Measurements on HfMo2 (Fd-3m) find a formation enthalpy of -19.2 kJ/mol (powder, high-temperature direct synthesis calorimetry). C15 HfMo2 was studied in DFT-LDA, where its E_f equals -0.2 eV/atom. Within GGA-PBE, rhombohedral C2NbTaV (R3m) is found to have an E_f of -0.6 eV/atom. trigonal Ca3SSi (P3m1) was studied in GGA-PBEsol, where its E_f equals -0.8 eV/atom. When Ga2O3 (C2/m) is measured, the formation enthalpy is -259.9 kcal/mol, or -2.254 eV/atom (298 K). monoclinic Ga2O3 was studied in r²SCAN+D3(BJ) (remark: doubtful: it includes the strain energy of another functional's geometry), where its E_f equals -2.1 eV/atom. BaCaHf2O6 (P4/mmm) was studied in GGA-PBEsol, where its E_f equals -3.4 eV/atom. trigonal HgS2Te2Zn3 (P3m1) was studied in PBEsol+D3(BJ) (remark: doubtful: it includes the strain energy of another functional's geometry), where its E_f equals -0.3 eV/atom. rhombohedral TiW4 (R-3m) was studied in PET-OMat-S (machine-learned potential), where its E_f equals -0.1 eV/atom. rhombohedral GeSc2Te4 (R3m) was studied in rev-vdW-DF2, where its E_f equals -0.9 eV/atom. tetragonal BaSb2W (I4/mmm) was studied in GGA-PBEsol, where its E_f equals -0.2 eV/atom. Within DFT-LDA, rhombohedral Ge5Si9 (R3m) is found to have an E_f of 0.0 eV/atom. Within r2SCAN meta-GGA, cubic FeNiO2 (Fd-3m) (remark: not the ground state; doubtful: it includes the strain energy of another functional's geometry) is found to have an E_f of -1.2 eV/atom. Within GGA-PBEsol, orthorhombic Cu5EuKPd5 (Cmm2) is found to have an E_f of -0.2 eV/atom.